First-principles data

PBEsol run on Na2HgO2 [I4/mmm], at 2.5 GPa finished: volume = 14.7 Å³/atom; vs measured: Na2HgO2 (I4/mmm) at ambient pressure: volume 15.58 Å³/atom (diffraction)
EAM (force field) run on CoCuAl2 [Fm-3m] finished: shear modulus (Hill average) = 21.19 GPa, Young's modulus (Hill average) = 58.43 GPa, elastic constant C11 = 82.43 GPa, elastic constant C12 = 79.08 GPa, elastic constant C44 = 62.83 GPa, Poisson's ratio (Hill average) = 0.379
LAK run on rhombohedral KNbO₃, (0001) in-plane biaxial strain of -2.25%, no out-of-plane cell relaxation finished: mean electron effective mass = 0.86 m_e
PBE run on dolomite-type MgCdC2O6 [R-3] finished: energy of mixing from CdCO3 and MgCO3 in the R-3c structure = -5.077 meV/atom
PBE run on B1 TlCl finished: shear modulus (Hill average) = 7.01 GPa, Young's modulus (Hill average) = 18.65 GPa, elastic constant C11 = 37.00 GPa, elastic constant C12 = 9.05 GPa, elastic constant C44 = 4.24 GPa; vs measured: TlCl (Pm-3m): shear modulus 9 GPa, Young's modulus 25 GPa
PBE+D3(BJ) run on rock-salt SrTe [No. 225] finished: volume = 36.1 Å³/atom
PBEsol run on TaAs₂ [No. 12] finished: density = 10.35 g/cm³, mean distance to the nearest neighbour = 2.595 Å, lattice constant a = 9.345 Å, lattice constant b = 3.372 Å, lattice constant c = 7.753 Å, β of the conventional cell = 119.7 °; vs measured: density 10.34 g/cm³ (NbAs2 type, X-ray density, X-ray diffraction), a = 9.337, b = 3.385, c = 7.771 Å (monoclinic OsGe2-type, C2/m setting, powder XRD, on the paper's own axes)
PBE run on HfZr₃N₄ [No. 123] finished: volume = 12.0 Å³/atom
MS2 run on Na₄HI₃ [No. 221] finished: volume = 30.8 Å³/atom
PBEsol run on 4H-Ag [P63/mmc], -3% biaxial strain in the (0001) plane finished: phonon-limited resistivity at 300 K = 1.6 μΩ cm; vs measured: unstrained Ag (fcc, Fm-3m): resistivity 1.62 μΩ cm (293 K)
LDA run on cubic BAs [F-43m], +0.8% uniaxial strain along [001] finished: calculated smallest direct gap = 3.216 eV; vs measured: unstrained BAs (zinc blende, F-43m): smallest direct gap 4.12 eV (300 K, spectroscopic ellipsometry)
LDA run on rock-salt TaC [No. 225] finished: density of states within about 0.2 eV of the Fermi level = 0.312 states/eV per atom, mean Fermi velocity = 9.618 10⁵ m/s, Drude plasma energy (mean over directions) = 8.328 eV, resistivity times mean free path, ρλ (mean over directions) = 6.903 10⁻¹⁶ Ω m²; vs measured: plasma energy 7.9 eV (fit to optical phase data)
r2SCAN run on YB₂ [No. 191], at the lattice parameters of ScB₂ finished: resistivity from phonons at 300 K (in the basal plane) = 14.91 μΩ cm, resistivity from phonons at 300 K (along c) = 19.89 μΩ cm, electron-phonon coupling constant λ = 0.618, electrons' mean free path at 300 K = 7.704 nm; vs measured: unstrained YB2 (AlB2 type, P6/mmm): resistivity 39 μΩ cm (single crystal, in the basal plane); unstrained YB2 (phase not stated): resistivity 39 μΩ cm (298 K, probably sintered sample)
LDA run on BaCd₃F₈ [No. 221] finished: bulk modulus = 108 GPa
PET-MAD-S 1.6 (machine-learned potential) run on TaW₃ [No. 65] finished: shear modulus (Hill average) = 101.6 GPa, Young's modulus (Hill average) = 262.4 GPa, Poisson's ratio (Hill average) = 0.291, longitudinal speed of sound in a polycrystal = 4.313 km/s, transverse speed of sound in a polycrystal = 2.340 km/s, elastic Debye temperature = 306.0 K
WC run on c-BN finished: hole mass (harmonic mean over directions) = 0.531 m_e